Simulation summary

[rev-vdW-DF2] BaMnF4 [Cmc21]: incompressibility = 55 GPa
[MS2] calcite calcium carbonate [R-3c]: incompressibility = 80 GPa; vs observed: bulk modulus = 71 GPa (calcite)
[OFR2] half-Heusler titanium nickel tin [F-43m]: incompressibility = 142 GPa; vs observed: bulk modulus = 124.9 GPa
[LAK] orthorhombic rubidium titanyl phosphate [Pna21]: incompressibility = 91 GPa
[DFT-LDA] triclinic copper(II) tungstate [P-1]: incompressibility = 133 GPa; vs observed: bulk modulus = 139 GPa (triclinic cuproscheelite, high-pressure powder x-ray diffraction)
[vdW-DF3-opt2, Reuss's bound, as under hydrostatic pressure] rhombohedral bismuth(III) telluride: incompressibility = 29 GPa; vs observed: bulk modulus = 28.1 GPa (powder, equation-of-state fit below 3.2 GPa)
[RPBE] PbAlO(BO3) [Pnma]: incompressibility = 64 GPa
[BEEF-vdW] MnSiO3 [P21/c]: incompressibility = 73 GPa; vs observed: bulk modulus = 102 GPa (clinopyroxene P21/c)
[r2SCAN+D4, Reuss's bound, as under hydrostatic pressure] orthorhombic cadmium orthosilicate [Fddd]: incompressibility = 127 GPa; vs observed: bulk modulus = 119.2 GPa (single crystal, 298 K, single-crystal X-ray diffraction in a diamond-anvil cell to 9.51 GPa)
[r2SCAN, Reuss's bound at 300 K] hexagonal rhenium tetraboride [P63/mmc]: incompressibility = 300 GPa
[revPBE] rock-salt LiCl [Fm-3m]: incompressibility = 27 GPa; vs observed: bulk modulus = 29.7 GPa (ultrasonic)
[r2SCAN, Reuss's bound at 300 K] cubic carbon [Fd-3m]: incompressibility = 436 GPa; vs observed: bulk modulus = 442 GPa (cubic, 298 K)
[r2SCAN+rVV10] CuInTe2 [I-42d]: incompressibility = 52 GPa; vs observed: bulk modulus = 36 GPa (chalcopyrite)
[revPBE+D3] marcasite-type iron diselenide [Pnnm]: incompressibility = 135 GPa; vs observed: bulk modulus = 121.6 GPa (marcasite type (ferroselite), single crystal, 298 K, second-order Birch-Murnaghan fit to 46 GPa, X-ray diffraction under pressure)
[r2SCANh] diamond-cubic germanium: incompressibility = 75 GPa; vs observed: bulk modulus = 77 GPa (experimental reference value)
[rev-vdW-DF2] BaB6 [Pm-3m]: incompressibility = 150 GPa
[r2SCAN0, Reuss's bound, as under hydrostatic pressure] alpha-BFO: incompressibility = 96 GPa; vs observed: bulk modulus = 100 GPa (powder, synchrotron XRD in a diamond anvil cell at room temperature)
[revTPSS] delta-molybdenum mononitride [P63mc]: incompressibility = 355 GPa; vs observed: bulk modulus = 345 GPa (powder, synchrotron X-ray diffraction in a diamond anvil cell)
[PBE, Reuss's bound, as under hydrostatic pressure] otavite (cadmium carbonate) [R-3c]: incompressibility = 84 GPa; vs observed: bulk modulus = 97 GPa (calcite structure, powder, 300 K, high-pressure energy-dispersive XRD)
[optB88-vdW] wurtzite GaN [P63mc]: incompressibility = 174 GPa; vs observed: bulk modulus = 203 GPa (wurtzite)
[r2SCAN0] sphalerite zinc(II) selenide: incompressibility = 67 GPa; vs observed: bulk modulus = 64.9 GPa (polycrystal, ultrasonic pulse-echo overlap)
[PET-OMat, Reuss's bound at 300 K, on a structure that the potential relaxed and DFT didn't] gamma′-Ni3Al [Pm-3m]: incompressibility = 178 GPa; vs observed: bulk modulus = 173.9 GPa (single crystal)
[PBE+D3] AlB2-type zirconium diboride: incompressibility = 251 GPa; vs observed: bulk modulus = 218 GPa
[RPBE] beta-brass (CuZn): incompressibility = 102 GPa; vs observed: bulk modulus = 116.2 GPa (from measured elastic constants)
[DFT (PBE)] BeAl2O4 [Pnma]: incompressibility = 213 GPa; vs observed: bulk modulus = 242 GPa (chrysoberyl, single crystal, isothermal, pressure derivative assumed 4, static compression)
[revPBE] cubic MnO4V2: incompressibility = 159 GPa
[DFT (PBE)] normal spinel magnesium aluminum oxide: incompressibility = 181 GPa; vs observed: bulk modulus = 192 GPa (spinel, single crystal, 300 K, high-pressure single-crystal X-ray diffraction)
[r2SCAN, Reuss's bound at 300 K] B2 nickel monoaluminide: incompressibility = 168 GPa; vs observed: bulk modulus = 166 GPa
[BLYP] cubic mercuric telluride [F-43m]: incompressibility = 26 GPa; vs observed: bulk modulus = 42.3 GPa (zincblende)
[DFT (r2SCAN)] wurtzite zinc(II) oxide: incompressibility = 150 GPa; vs observed: bulk modulus = 142.4 GPa (wurtzite)
[DFT-LDA] KTaO3 [Pm-3m]: incompressibility = 218 GPa; vs observed: bulk modulus = 235 GPa (cubic perovskite, adiabatic)
[RPA] delafossite palladium cobaltate [R-3m], DFT+U geometry obtained with the r2SCAN functional (remark: Reuss's bound; only a stand-in for this quantity): incompressibility = 207 GPa; vs observed: bulk modulus = 224 GPa (3-layer polytype, powder, high-pressure XRD to 10 GPa)